DFT results

With Tersoff (force field), we obtain for zincblende SiGe (-0.8% (110) biaxial strain) (remark: without LO-TO splitting) a highest zone-center phonon of 456 cm-1. Experimentally, Si0.5Ge0.5 (diamond-type random alloy, Fd-3m) has a highest zone-centre phonon of 490 cm⁻¹ (film, 300 K, Raman scattering).
With rev-vdW-DF2, we obtain for Pb8S3Se5 [Pm] (+1.6% (001) biaxial strain) a lattice constant a of 4.375 Å, a lattice constant b of 8.747 Å, a lattice constant c of 12.18 Å, a density of 7.655 g/cm³, a mean distance to the nearest neighbour of 2.989 Å and a shortest distance from Pb to its first shell of neighbours of 2.932 Å.
Calculations on In2CeAs2 [P-3m1] with PET-OMat-S (machine-learned potential) yield an elastic constant C11 of 57.61 GPa, an elastic constant C12 of 69.89 GPa, an elastic constant C13 of 28.44 GPa, an elastic constant C33 of 78.37 GPa and an elastic constant C44 of 21.60 GPa.
Calculations on TiMoCoAl [Pmmm] (-3% (010) biaxial strain) with PBE yield a lowest optical phonon at the zone centre (negative if imaginary) of 119.4 cm⁻¹.
Calculations on Zr3S4 [Cmmm] (-1.5% biaxial strain in the (100) plane) with GFN1-xTB (tight binding) yield a density of states within about 0.2 eV of the Fermi level of 3.474 states/eV per atom and a mean in-plane stress, positive in tension of -1.336 GPa.
With PBEsol, we obtain for HfO2 [Pca21] (-1.5% (001) biaxial strain) an energy relative to the unstrained cell of 8.038 meV/atom and a mean in-plane stress, positive in tension of -7.702 GPa.
With PET-MAD-S 1.6 (machine-learned potential), we obtain for SrZnSi3 [I4mm] a volume of 19.0 Å³/atom.
Calculations on ZnSnO2 [P4mm] (P = 1.5 GPa) with vdW-DF-cx yield an electron effective mass of 0.48 m_e.